Calculated properties

WC+SOC predicts that InGaP2 in P3m1 has a computed direct gap E_g,dir of 0.579 eV. Experimentally, InGaP2 (alloy, F-43m) has a band gap of 1.9 eV (295 K). TPSS gives h-boron nitride (under biaxial strain of +1% in the (0001) plane, other dimensions fixed) a computed direct gap E_g,dir of 3.584 eV. Measurements on BN (hexagonal layered, P63/mmc) find a smallest direct gap of 6.36 eV (film, 300 K, photocurrent excitation spectroscopy). DFT (PBE) predicts that ScGaAlN₃ in #44 (under biaxial strain of +2% in the (001) plane, other dimensions fixed) has a computed direct gap E_g,dir of 1.900 eV. PBE0 gives cobalt antimony sulfide in #198 (-0.8% equibiaxial strain in (001)) a computed direct gap E_g,dir of 2.292 eV. In experiments on unstrained CoSbS (Pbca), the band gap is 0.69 eV (polycrystal, Arrhenius slope of the intrinsic resistivity above 700 K). DFT (PBEsol) predicts that a sheet of In2Ga2SSe3 (+0.75% biaxial strain in its plane) has a computed direct gap E_g,dir of 1.726 eV. DFT (PBE) gives ordered W₀.₅Mo₀.₅O₃ in #85 (under biaxial strain of +1.5% in the (001) plane, other dimensions fixed) a computed direct gap E_g,dir of 0.178 eV. r2SCANh predicts that Pb₂TiSnO₆ in #38 has a computed direct gap E_g,dir of 3.345 eV. DFT (r2SCAN) predicts that zinc telluride in #216 (+2.4% equibiaxial strain in (001)) has a computed direct gap E_g,dir of 1.611 eV. As measured, unstrained ZnTe (F-43m) has a band gap of 2.26 eV (bulk). PBE0 gives InAs in Pa-3 (remark: doubtful: the k-mesh, or the interpolation on it, may be too coarse) a computed direct gap E_g,dir of 0.679 eV. As measured, InAs (sphalerite, F-43m) has a band gap of 0.36 eV (at Γ). r2SCANh gives BaCaTi₂O₆ in #123 (under uniaxial strain of -2% in the [001] direction) a computed direct gap E_g,dir of 3.201 eV. DFT (PBE) gives ordered ZnS₀.₅Te₀.₅ in #160 a computed direct gap E_g,dir of 0.218 eV. HSE06@PBE predicts that BaAlBO₃F₂ in #190 (uniaxially strained by +1.5% along [0001], zero transverse strain) has a computed direct gap E_g,dir of 8.271 eV. When unstrained BaAlBO3F2 (P-62c) is measured, the optical gap is 7.52 eV (UV absorption edge). hybrid DFT (HSE06) predicts that HfSSe in #156 has a computed direct gap E_g,dir of 2.424 eV. HSEsol predicts that Na₂Bi₂SO₃ in #44 (under 4 GPa) has a computed direct gap E_g,dir of 2.105 eV. mBJ gives alpha-quartz germania (-1.2% equibiaxial strain in (0001)) a computed direct gap E_g,dir of 5.877 eV. In the lab, unstrained GeO2 (hexagonal, quartz type, P3121) shows a band gap of 6.6 eV. PBEsol+D3 predicts that MgZnO2 in P3m1 (+1.5% biaxial strain in the (11-20) plane, other dimensions held) has a computed direct gap E_g,dir of 1.750 eV. As measured, MgZnO2 (alloy, P63mc) has a band gap of 4.5 eV (film). DFT (LDA) predicts that CsCl-type thallium(I) bromide has a computed direct gap E_g,dir of 1.417 eV. In experiments on it, the smallest direct gap is 3.02 eV. DFT (r2SCAN) gives K₂PdC₂ in #164 a computed direct gap E_g,dir of 1.603 eV. Experimentally, it has a smallest direct gap of 2.55 eV (powder, diffuse reflectance). HSE06@PBE gives KSrCO₃F in #187 a computed direct gap E_g,dir of 5.851 eV. In the lab, KSrCO3F (P-6m2) shows an optical gap of 6.36 eV (single crystal, UV transmission cut-off wavelength). HSE06@PBE gives K2SrH2Cl2 in P4/mmm (at 4 GPa) a computed direct gap E_g,dir of 3.731 eV. DFT (PBEsol) gives ZrCoBi in F-43m (-1.5% uniaxial strain along [001]) a computed direct gap E_g,dir of 1.712 eV. hybrid DFT (HSE06) predicts that wurtzite Si₀.₅Ge₀.₅ (under uniaxial strain of +2.4% in the [11-20] direction) (remark: doubtful: the step to a band edge, which was taken from another method's bands, may not hold here) has a computed direct gap E_g,dir of 0.752 eV. hybrid DFT (HSE06) gives a sheet of HfSnS2Se2 a computed direct gap E_g,dir of 1.325 eV. DFT (PBEsol) predicts that La₂LuAlO₆ in #148 has a computed direct gap E_g,dir of 4.445 eV.